Q: What does r2SCAN+rVV10 give for KAgBr6 [P-1]?
A: The cell volume per atom is 33.3 Å^3/atom.

Q: What does r2SCAN+rVV10 give for K$_4$Cu$_8$Te$_{11}$ [No. 12]?
A: The cell volume per atom is 26.6 Å^3/atom.

Q: What does r2SCAN meta-GGA give for Sr$_2$Ir$_3$Sn [No. 166]?
A: The cell volume per atom is 20.5 Å^3/atom.

Task: estimate the r2SCAN+U result for K$_3$LiV$_2$Cl$_9$ [No. 12].
Answer: cell volume per atom 24.0 Å^3/atom

Q: What does r2SCAN meta-GGA give for CoNiIr$_2$ [No. 119]?
A: The cell volume per atom is 12.5 Å^3/atom.

Task: estimate the r2SCAN meta-GGA result for Y$_2$TiPd$_3$Ga$_4$ [No. 115].
Answer: cell volume per atom 18.6 Å^3/atom

Q: What does r2SCAN meta-GGA give for LaScPt$_2$ [No. 38]?
A: The cell volume per atom is 22.0 Å^3/atom.

Q: What does r2SCAN meta-GGA give for KAu$_4$In$_2$ [No. 140]?
A: The cell volume per atom is 23.0 Å^3/atom.
Experiment gives KAu4In2 (I4/mcm) a volume of 22.45 Å³/atom (293 K, diffraction).